According to HSE06@PBE, GaBP2 (R3m) (-1% biaxial strain in the (0001) plane) has a calculated direct band gap of 2.102 eV.
According to HSE06 hybrid DFT, AlGaAsSb (No. 25) has a calculated direct band gap of 0.912 eV.
According to HSE06@PBE, Mo$_2$Se$_3$Te (No. 156) (uniaxial strain ε = -0.5% along [11$\bar{2}$0]) has a calculated direct band gap of 1.715 eV. In experiments on Mo2Se3Te (alloy, P63/mmc), the optical gap is 1.42 eV (1 layer, photoluminescence peak).
At the GW (G0W0 from PBE) level, PtS (P42/mmc) (+3.6% shear strain between [110] and [001]) shows a calculated direct band gap of 1.317 eV. In the lab, unstrained PtS (P42/mmc) shows a band gap of 0.64 eV (thermal gap).
At the DFT (PBEsol) level, MgZnSi2O6 (Cm) (on the lattice of MgZnGe2O6) shows a calculated direct band gap of 1.690 eV.
At the PBE+D3(BJ) level, NaI (Fm-3m) shows a calculated direct band gap of 3.779 eV. In the lab, it shows a band gap of 5.8 eV.
According to DFT (PBE), h-WO$_3$ (No. 191) (under an applied pressure of 6 GPa) has a calculated direct band gap of 1.183 eV. When WO3 (P21/c) at ambient pressure is measured, the smallest direct gap is 3.5 eV (direct optical gap, photoelectrochemical).
At the PBE+D3(BJ) level, Al4PAs2Sb (Pm) shows a calculated direct band gap of 0.812 eV.
According to MS2, a sheet of SnGeS4 (+2% uniaxial strain in its plane, at right angles to a shortest lattice vector, other dimensions held) has a calculated direct band gap of 1.566 eV.
According to HSEsol, LaScO3 (R-3c) (at 2 GPa) has a calculated direct band gap of 5.797 eV. Experiment gives LaScO3 (Pnma) at ambient pressure a band gap of 6.0 eV (onset of optical conductivity).
According to HSE06 hybrid DFT, Sb2TeSe (P3m1) (remark: doubtful: the gap is so narrow that the bands may be crossed or inverted) has a calculated direct band gap of 0.119 eV.
According to PBE+D3(BJ), wurtzite BN has a calculated direct band gap of 8.311 eV. Experiment gives BN (hexagonal (layered), P63/mmc) a smallest direct gap of 6.42 eV (film, 300 K, photocurrent excitation spectroscopy).